Computed values

GGA-PBEsol run on intermetallic Co3Cu3Sn2 (Pmmm, orthorhombic), uniaxial strain ∥ [010]: -1% finished: net magnetic moment μ = 0.11 μ_B/atom
rev-vdW-DF2 run on hafnium oxide HfO3 (Cmcm, orthorhombic), +1% equibiaxial strain in (010), other strain components zero finished: calculated band-gap energy = 2.81 eV
MACE-MPA-0 (machine-learned potential) run on tantalum chromium carbide Ta4CrC4 (I4/m, tetragonal) finished: ΔHf = -0.57 eV/atom
rev-vdW-DF2 run on intermetallic Mn2IrCo3Ga2 (P-4m2, tetragonal) (remark: doubtful: it includes the strain energy of another functional's geometry) finished: ΔHf = -0.25 eV/atom
PET-MAD-S 1.6 (machine-learned potential) run on gold copper zirconium telluride Au2CuZrTe4 (I-42m, tetragonal) finished: ΔHf = -0.27 eV/atom
rev-vdW-DF2 run on Hf1 Ni3 P4 Pd1 Ti2 (Pm, monoclinic), at the lattice parameters of HfTi2PdNi3As4 finished: calculated band-gap energy = 0.00 eV
DFT-LDA run on As2 La2 O2 Ti1 Zn1 (P-4m2, tetragonal) finished: density of states within about 0.2 eV of the Fermi energy = 0.540 states/eV per atom
PBEsol+SOC run on Bi1 Gd4 N4 Sb1 (P4/mmm, tetragonal) finished: density of states within about 0.2 eV of the Fermi energy = 0.574 states/eV per atom, highest spin magnetic moment among all atomic sites = 6.625 Bohr magnetons, magnitude of the largest atomic orbital magnetic moment = 0.016 Bohr magnetons
PET-OMat-S (machine-learned potential) run on In2Ga5N6Sb (R3m) finished: ΔHf = -0.18 eV/atom
HSEsol run on intermetallic V15Co (Cmmm, orthorhombic) finished: calculated band-gap energy = 0.00 eV
r2SCAN-L run on lutetium boride LuB12 (Fm-3m, cubic), at the lattice parameters of NpB12 finished: density of states within about 0.4 eV of the Fermi energy = 0.076 states/eV per atom
r²SCAN run on RhPd (I41/amd), +2% uniaxial strain along [001] finished: unit-cell edge length a = 3.829 Å, c = 7.867 Å, crystallographic density Dx = 12.05 g/cm3, average nearest-neighbor distance = 2.708 Å, minimum distance from Pd to its nearest neighbors = 2.708 Å, d_max from Pd to its first coordination shell = 2.745 Å
HSE run on HfTiPt9In (I4/mmm), at 8 GPa finished: calculated band-gap energy = 0.00 eV
SevenNet-l3i5 (machine-learned potential) run on lead aluminum oxide Pb2Al2O5 (Immm, orthorhombic) finished: cell volume per atom = 21.3 Å³/atom
HSE06+D3 run on C7H8O2Te (P-1, triclinic), +1.5% [010] uniaxial strain, lateral dimensions fixed (remark: doubtful: a control may not isolate what it is meant to, or may not be quite as described) finished: calculated band-gap energy = 3.01 eV
MGGAC run on barium hafnium zirconium fluoride Ba2HfZrF12 (C222, orthorhombic) finished: calculated direct band gap = 7.475 eV
GGA-PBEsol run on intermetallic Ta4RhAl (I422, tetragonal) finished: cell volume per atom = 16.7 Å³/atom
HSEsol run on strontium scandium niobium oxide Sr2ScNbO6 (P4/mcc, tetragonal) finished: calculated band-gap energy = 4.23 eV
MACE-MPA-0+D3(BJ) (machine-learned potential) run on Br1 Ca1 O6 Rh1 (P312, trigonal) finished: cell volume per atom = 12.9 Å³/atom
MACE-MPA-0 (machine-learned potential) run on T′-type La3Ni2O6, at p = 2 GPa finished: cell volume per atom = 14.3 Å³/atom; vs expt.: La3Ni2O6 (I4/mmm) at ambient pressure: volume 13.83 Å³/atom (298 K, diffraction)
HSE run on Br1 Fe2 I5 (Cm, monoclinic) finished: calculated band-gap energy = 1.38 eV
r²SCAN run on gallium sulfide Ga3S4 (C2/m, monoclinic) finished: crystallographic density Dx = 4.300 g/cm3, average nearest-neighbor distance = 2.400 Å, unit-cell edge length a = 12.93 Å, unit-cell parameter b = 3.576 Å, c = 6.106 Å, ⟨d⟩ from the Ga site to its 6 NNs = 2.525 Å
M11 run on rhombohedral AgBiSe2 (R-3m, rhombohedral), at p = 3 GPa finished: photon energy at which the absorption coefficient reaches 10 μm⁻¹ = 5.729 eV, spectral reflectance at 589 nm = 26.34 %, refractive index at 589 nm = 3.108, Im(ñ) at 589 nm = 0.000, refractive index at 193 nm = 6.702, Im(ñ) at 193 nm = 2.805
HSE run on rhenium ruthenium antimonide ReRu2Sb (I4/mmm, tetragonal) finished: density of states within about 0.2 eV of the Fermi energy = 0.776 states/eV per atom, average Fermi velocity = 3.745 10⁵ m/s
HSE run on KLiMnO2 (C2/m), spins ferromagnetic finished: highest spin magnetic moment among all atomic sites = 4.176 Bohr magnetons
SevenNet-l3i5 (machine-learned potential) run on yttrium tungsten phosphide YWP3 (Cmcm, orthorhombic) (remark: doubtful: it relaxed to a cell whose proportions differ from the given one's by over 8%) finished: ΔHf = -0.46 eV/atom
GGA-PBEsol run on HfMnRhFe (F-43m) finished: unit-cell edge length a = 6.083 Å, crystallographic density Dx = 11.57 g/cm3, average nearest-neighbor distance = 2.634 Å
DFT-LDA run on Cu2Bi2ZrO4Se2 (I4/mmm) finished: calculated direct band gap = 0.572 eV
GGA-PBEsol run on cassiterite (SnO2) finished: me* = 0.18 mₑ; vs expt.: electron mass 0.3 m_e (density-of-states)
GGA-PBEsol run on MnAu2Ag6 (P-1), +2% uniaxial strain along [100] finished: net magnetic moment μ = 0.47 μ_B/atom
GGA-PBEsol run on intermetallic NiAg2Sn4 (C2/m, monoclinic) finished: lowest zone-centre optic mode frequency (negative when imaginary) = 53.45 cm⁻¹
MS1 run on tantalum germanide TaGe (Fm-3m, cubic) finished: calculated band-gap energy = 0.00 eV